Computed values

According to r²SCAN+U, Cl1 Cu1 H6 N1 O6 Se2 [Pnma] has an average volume per atom of 11.6 Å³ per atom.

At the r²SCAN+U+rVV10 level, Br8 Fe2 K3 [P-1] shows an average volume per atom of 33.0 Å³ per atom.

According to r2SCAN, Co1 Fe4 Hf5 [P4/mmm] has an average volume per atom of 15.5 Å³ per atom.

At the r²SCAN+rVV10 level, PdC6N2H18Cl2 [C2/m] shows an average volume per atom of 9.2 Å³ per atom. Experiment gives PdC6N2H18Cl2 (C2/m) a volume of 9.79 Å³/atom (diffraction).

At the r²SCAN+rVV10 level, K2VSe2S [P-1] shows an average volume per atom of 29.0 Å³ per atom.

At the r²SCAN+rVV10 level, As1 Fe1 Ge1 O1 [P4/nmm] shows an average volume per atom of 18.8 Å³ per atom.

At the r²SCAN+rVV10 level, Cl2 Ta1 Te2 [C2/m] shows an average volume per atom of 27.7 Å³ per atom.

According to r2SCAN, Ga5 Sc3 [Cmcm] has an average volume per atom of 18.0 Å³ per atom.

According to r2SCAN, As5 Ni12 [I4/m] has an average volume per atom of 11.9 Å³ per atom.

At the r2SCAN level, Ag3 Ca3 Pd1 [C2/m] shows an average volume per atom of 24.4 Å³ per atom.

At the r²SCAN+rVV10 level, Cl1 Pm1 Te1 [P4/nmm] shows an average volume per atom of 26.6 Å³ per atom.

At the r2SCAN level, F8 Na3 Rb3 Zn1 [R-3m] shows an average volume per atom of 16.9 Å³ per atom.

At the r²SCAN+rVV10 level, As2 Fr2 Pd1 [Cmcm] shows an average volume per atom of 34.7 Å³ per atom.

At the r2SCAN level, Al2 Au1 Pt2 [P4/mbm] shows an average volume per atom of 15.4 Å³ per atom.

According to r2SCAN, Mo4 O21 Rb6 U2 [P-1] has an average volume per atom of 18.1 Å³ per atom.

At the r²SCAN+rVV10 level, C11H9ClN2O2 [P-1] shows an average volume per atom of 10.1 Å³ per atom.

At the r2SCAN level, Mg1 O12 Pu3 Rb4 [Im-3m] shows an average volume per atom of 15.2 Å³ per atom.

According to r²SCAN+rVV10, Na2S·5H2O [Cmcm] has an average volume per atom of 9.4 Å³ per atom. Experiment gives it a volume of 9.79 Å³/atom (diffraction).

According to r2SCAN, Bi1 Ti2 Zr1 [Cmcm] has an average volume per atom of 20.9 Å³ per atom.

At the r2SCAN level, Ba2 Mo1 O6 Sr1 [I4/m] shows an average volume per atom of 15.7 Å³ per atom.

According to r2SCAN, Co4 Ir1 [I4/m] has an average volume per atom of 11.8 Å³ per atom.

At the r2SCAN level, indium sesquioxide [P6_3/mmc] shows an average volume per atom of 13.4 Å³ per atom. Measurements on In2O3 (R-3c) find a volume of 12.61 Å³/atom (diffraction).

According to r2SCAN, Al2 Ca3 N4 [Pnnm] has an average volume per atom of 13.5 Å³ per atom. As measured, Al2 Ca3 N4 (C2/c) has a volume of 13.42 Å³/atom (293 K, diffraction).

According to r2SCAN, Al1 Y3 [Immm] has an average volume per atom of 28.4 Å³ per atom.